Calculations on NaCuS₂ (space group P2₁/c, monoclinic) with r²SCAN+rVV10 yield a B_0 of 42 GPa.
With r²SCAN+rVV10, we obtain for Sn3Si (space group P-4m2) a Wulff shape elongation of 1, a degree of flatness of the equilibrium particle shape of 1.04, an area-weighted mean surface energy from the Wulff construction of 0.86 J m⁻², a formation energy of a 5 nm nanoparticle of 0.309 eV per atom, a Wulff shape sphericity Ψ of 0.97 and a {001} Wulff area fraction of 1 %.
With r²SCAN, we obtain for the (10-12) surface of MgHfB4 (space group P6/mmm) a r2SCAN energy change on adsorption of N₂ without dissociation of -0.71 eV.
With r²SCAN, we obtain for Ho₅ZnIn₄(112) (space group P4/mmm, tetragonal) a surface energy per unit area of 1.12 J m⁻².
Calculations on Th₅Si₄(001) (space group P4₁2₁2, tetragonal) with r²SCAN yield a surface energy per unit area of 1.25 J m⁻².
Calculations on Nd₄Cu₂O₇ (space group C2/m, monoclinic) with r²SCAN yield an enthalpy of formation of -2.88 eV per atom.
Calculations on Pd₃Ag₂ (space group R3̄m, rhombohedral) with r²SCAN yield a ρ of 11.27 g/cm³, a decomposition energy ΔE_d (compound minus competing phases) of 37 meV atom⁻¹, an E_coh of 3.63 eV per atom and a Fermi-level density of states of 0.72 per eV per atom.
Calculations on Ti₃NbIn₂N₂(0001) (space group P3m1, trigonal) with r²SCAN (remark: on the Ti side of (0001), next to Ti) yield a NH₃ dissociation barrier relative to the adsorbed molecule at the r2SCAN level of 0.48 eV, a final-state energy for NH₃ dissociation onto adjacent sites (r2SCAN) of -3.00 eV and a r2SCAN transition-state energy for NH₃ dissociation of -0.456 eV.
Calculations on Ag₂CdGeTe₂Se₂(101) (space group C2, monoclinic) with r²SCAN+rVV10 yield a surface energy per unit area of 0.40 J m⁻².
With r²SCAN, we obtain for PbZrO3 (space group Amm2) a mean atomic volume of 14.7 Å3/atom. When it is measured, the volume is 14.36 Å³/atom (diffraction).
With HSE06, we obtain for Sr₃Zr₂O₇ (space group Ccce, orthorhombic) a calculated band-gap energy of 5.46 eV.
With r²SCAN, we obtain for Aurivillius-phase BaBi₂Ta₂O₉ (space group I4/mmm, tetragonal) a mean atomic volume of 13.7 Å3/atom. When it is measured, the volume is 14.09 Å³/atom (diffraction).
Calculations on NbMo₂O₆(110) (space group P4₂/mnm, tetragonal) with PBEsol yield a work function Φ of 5.00 eV.
With r²SCAN, we obtain for CrAu7 (space group Fm-3m) a mean atomic volume of 17.3 Å3/atom.
Calculations on Ba₃Si₆O₉N₄ (space group P3, trigonal) with r²SCAN yield an energy of the self-trapped electron level below the conduction band edge of 2.56 eV, a self-trapping energy E_ST for electrons of 0.82 eV and a self-trapping energy E_ST of an electron polaron on a metal or metalloid atom of 0.82 eV.
With r²SCAN+rVV10, we obtain for Na₂Zn₂S₃(100) (space group P2₁/c, monoclinic) a surface energy per unit area of 0.45 J m⁻².